delafossite copper scandium oxide (R3̄m, #166) was studied in HSEsol, where its theoretical lowest direct bandgap equals 3.61 eV, its ρ equals 4.69 g/cm³ and its formation energy with respect to competing phases equals -7 meV/atom. As measured, CuScO2 (R-3m) has an optical gap of 3.88 eV (3-layer polytype, powder, UV-vis absorption spectra).